## tetragonal Hg2CdZnSe4 in I-4
r2SCAN+rVV10 results
bulk modulus B_0: 57 GPa

## trigonal SrPb5Be24Hf6O42 in P31m
DFT-r2SCAN results
bulk modulus B_0: 198 GPa

## tetragonal Hf2GeSi3 in I-4m2
DFT-r2SCAN results
ΔH_f: -0.54 eV/atom

## FeB-type YPt in Pnma
DFT-PBEsol results
ΔH_f: -1.23 eV/atom
measured: formation enthalpy = -208 kJ/mol (powder, direct synthesis calorimetry at 1473 K)

## triclinic LiMgZn12AlGeF32 in P1
DFT-HSE06 results
theoretical SOC-corrected band gap: 4.92 eV

## monoclinic Cs3Sc6S10 in Pm
r2SCAN+rVV10 results
ΔH_f: -2.05 eV/atom

## SrIr2S4 in P21/m
r2SCANh results
theoretical minimum direct band gap: 2.09 eV
crystal density: 6.71 g/cc
decomposition energy (negative if stable): 44 meV/atom

## CoAl2O4 in P4122, neutral O vacancy
r2SCAN+U+rVV10 results
change in total cell magnetization due to one vacancy: 0.00 μ_B

## orthorhombic Ni9Si2As in Cmmm
DFT-r2SCAN results
volume: 10.7 Å³/atom

## orthorhombic CuInZrS3 in Cmcm
r2SCANh results
volume: 21.2 Å³/atom

## KPb5ScO12 in C2/m
DD-RSH-CAM results
theoretical band gap energy E_g from DD-RSH-CAM: 2.86 eV

## orthorhombic LiMnPO4 in Cmcm
DFT-r2SCAN results
G: 52 GPa
tensile modulus: 136 GPa